Computed values

Hg3CdTe4 in I-42m
functional: r²SCAN+rVV10
formation energy from the elements: -0.2 eV/atom

MgSnSeTe in P63mc
functional: AK13
average high-frequency dielectric constant: 6.758
direction-averaged n(0): 2.600
linear birefringence (e-ray index minus o-ray index): -0.080

YSc2In2N5 in I4/mmm
functional: r²SCAN+rVV10
calculated energy gap: 0.9 eV

Si2HCl5 in P21/c, +1.2% uniaxial strain along [001]
functional: r²SCAN+D3(BJ)
cell volume per atom: 26 Å^3/atom

CoMn2Ge in P4/mmm, +3% biaxial strain in the (001) plane
functional: HSE12
remark: doubtful: it relaxed to a cell whose proportions differ from the given one's by over 8%
magnetic moment: 2.6 Bohr magnetons per atom
expt.: unstrained CoMn2Ge (F-43m): saturation moment per atom 0.7475 μB (polycrystal, 5 K, SQUID)

SnMgS3 in R-3
functional: LDA
directional harmonic mean hole mass ⟨1/mh*⟩⁻¹: 0.747 m0

PuCeBa2O6 in Fm-3m
functional: HSE06
magnetic moment: 0.4 Bohr magnetons per atom

tetragonal perovskite barium titanium oxide
functional: PBEsol
electron band mass: 0.59 m0
expt.: electron mass 6.5 m_e (n-type)

CrPt4AuP in P4/mmm
functional: r²SCAN
DOS near EF (about ±0.2 eV): 0.639 states/eV per atom
DOS spin polarization near EF: 63.61 %
Voigt–Reuss–Hill shear modulus: 51.90 GPa
VRH Young's modulus: 143.8 GPa
second-order elastic constant C11: 262.4 GPa
second-order elastic constant C12: 219.2 GPa

MoWO4 in Amm2
functional: r²SCAN+rVV10
directional harmonic mean hole mass ⟨1/mh*⟩⁻¹: 0.488 m0

MoLuO4 in I41/amd
functional: PBEsol
mass density: 6.835 g/cc
avg. NN distance rNN: 1.889 angstrom
a-axis length: 7.059 angstrom
c lattice constant: 6.533 angstrom
mean bond length between the Lu site and its 8 nearest neighbours: 2.327 angstrom

CuNiLa2Ge4 in Amm2
functional: SevenNet-0 (machine-learned potential)
lowest q = 0 optical phonon frequency ν_opt (minus sign if imaginary): 47.75 1/cm